compound	symmetry	system	functional	remark	result	experiment
monoclinic NbLa2LiO6	P2_1/c, no. 14	+3% [001]/[010] shear strain	r2SCAN meta-GGA	-	lowest optical phonon frequency at Γ (imaginary shown as negative) 68.25 cm-1	-
Ti2W	I4/mmm	-3% biaxial strain in the (001) plane	SevenNet-0 (machine-learned potential)	-	lowest optical phonon frequency at Γ (imaginary shown as negative) 108.0 cm-1	-
rhombohedral MgPb2N6C6O6	R-3, no. 148	-	MACE-MPA-0 (machine-learned potential)	-	lowest optical phonon frequency at Γ (imaginary shown as negative) 39.23 cm-1	-
tetragonal TlPd7	I4/mmm, no. 139	-	DFT (PBEsol)	-	lowest optical phonon frequency at Γ (imaginary shown as negative) 85.08 cm-1	-
monoclinic HgCu2GeS2Te2	C2, no. 5	+2% (010) biaxial strain	r2SCAN meta-GGA	-	lowest optical phonon frequency at Γ (imaginary shown as negative) 39.41 cm-1	-
rhombohedral Sn3Ni2Cu4Sb3	R32, no. 155	-	r2SCAN meta-GGA	-	lowest optical phonon frequency at Γ (imaginary shown as negative) 77.93 cm-1	-
monoclinic Ca2CN2Cl2	C2/m, no. 12	-	r2SCAN meta-GGA	-	lowest optical phonon frequency at Γ (imaginary shown as negative) 122.9 cm-1; isotropic average of the lattice thermal conductivity tensor at 300 K 4.463 W/m-K; Tr(κ_L)/3 at 300 K with zero isotopic mass variance 4.540 W/m-K	-
hexagonal WSi2	P6_422, no. 181	constrained to the MnSi2 lattice	DFT (PBEsol)	-	lowest optical phonon frequency at Γ (imaginary shown as negative) 168.5 cm-1	-
Cd5SSeTe3	R3m	-	Stillinger-Weber (force field)	-	lowest optical phonon frequency at Γ (imaginary shown as negative) 33.35 cm-1	-
hexagonal Ni5Pt	P-6m2, no. 187	-1.5% (0001) biaxial strain	MEAM (force field)	-	lowest optical phonon frequency at Γ (imaginary shown as negative) 55.74 cm-1	-
trigonal SnGe	P3m1, no. 156	(11-20) plane strained biaxially by +1.5%, remaining dimensions unchanged	MACE-MPA-0+D3(BJ) (machine-learned potential)	-	lowest optical phonon frequency at Γ (imaginary shown as negative) 34.47 cm-1	-
tetragonal Sn2CaAs	P4/mmm, no. 123	-	DFT (PBEsol)	-	lowest optical phonon frequency at Γ (imaginary shown as negative) 50.29 cm-1	-
ZnNi2Ga	Fm-3m	-	MACE-MPA-0 (machine-learned potential)	-	lowest optical phonon frequency at Γ (imaginary shown as negative) 154.2 cm-1	-
fluorite-type Ga2Pt	Fm-3m, no. 225	-1% [001] uniaxial strain	DFT (PBEsol)	-	lowest optical phonon frequency at Γ (imaginary shown as negative) 165.5 cm-1; basal-plane resistivity due to electron-phonon scattering at 300 K 11.08 uOhm cm; c-axis ρ_e-ph at 300 K 11.62 uOhm cm; electron-phonon coupling constant λ 0.674; electronic MFP λ_e (T = 300 K) 7.661 nm	unstrained Ga2Pt (Fm-3m): resistivity 19.05 μΩ cm (single crystal, 293 K, four-probe)
monoclinic GaAlIn2As2Sb2	Pm, no. 6	+1.5% (001) biaxial strain	PET-OMAD-S (machine-learned potential)	-	lowest optical phonon frequency at Γ (imaginary shown as negative) 41.97 cm-1	-
In3Te4	R-3m	-1% biaxial strain in the (0001) plane	rVV10	-	lowest optical phonon frequency at Γ (imaginary shown as negative) 17.23 cm-1	-
WTeCl4	P-1	-	r2SCAN+D3(BJ)	-	lowest optical phonon frequency at Γ (imaginary shown as negative) 27.65 cm-1	-
Ag2CdSnS4	I-42m	-	r2SCAN meta-GGA	-	lowest optical phonon frequency at Γ (imaginary shown as negative) 35.62 cm-1	-
monoclinic NbTiSe4	P2/m, no. 10	+1% (001) biaxial strain	HSE06+D3(BJ)	-	lowest optical phonon frequency at Γ (imaginary shown as negative) 119.5 cm-1	-
rhombohedral GaLuO3	R-3c, no. 167	-	HSE06 hybrid DFT	-	lowest optical phonon frequency at Γ (imaginary shown as negative) -141.8 cm-1	-
cubic AlPdZrMg	F-43m, no. 216	-	PET-OMat-S (machine-learned potential)	-	lowest optical phonon frequency at Γ (imaginary shown as negative) 100.5 cm-1	-
tetragonal CdK2SiS4	I-42m, no. 121	-	DFT (PBEsol)	-	lowest optical phonon frequency at Γ (imaginary shown as negative) 75.57 cm-1; mean high-frequency relative permittivity 4.622; n_avg (long-wavelength limit, mean over directions) 2.150; birefringence (n_e − n_o) 0.277	-
monoclinic AlBr2	C2/m, no. 12	-	DFT-LDA	doubtful: it relaxed to a cell whose proportions differ from the given one's by over 8%	lowest optical phonon frequency at Γ (imaginary shown as negative) 31.95 cm-1	-
trigonal WReSe3Te	P3m1, no. 156	-	r2SCAN+D3(BJ)	-	lowest optical phonon frequency at Γ (imaginary shown as negative) 21.02 cm-1	-